Calculated properties

Measurements on Cd0.25Zn0.75Se (alloy, F-43m) find a band gap of 2.46 eV (film, 15 K, photoluminescence). With DD-r2SCANH, we obtain for ordered Cd0.25Zn0.75Se (#115) ((110) plane strained biaxially by -1.5%) a theoretical direct band gap of 2.372 eV.